TiWTaC3 (C2/m)
functional: PET-OMat-S (machine-learned potential)
transverse sound velocity vt of the polycrystalline aggregate: 3.898 km/s
Debye temperature from elastic constants: 586.3 K

ordered Sc0.5Al0.5N (No. 156)
functional: PBEsol
enthalpy of formation: -1.57 eV per atom

tungsten monophosphide (No. 187)
functional: TPSS
density of states within about 0.2 eV of the Fermi energy: 0.385 states/eV per atom
average electron speed at the Fermi level: 6.811 10⁵ m/s

GeZrO4 (No. 65)
functional: PW91
bulk modulus: 195 GPa
observed: GeZrO4 (I41/a): bulk modulus 238 GPa (high-pressure angle-dispersive powder X-ray diffraction)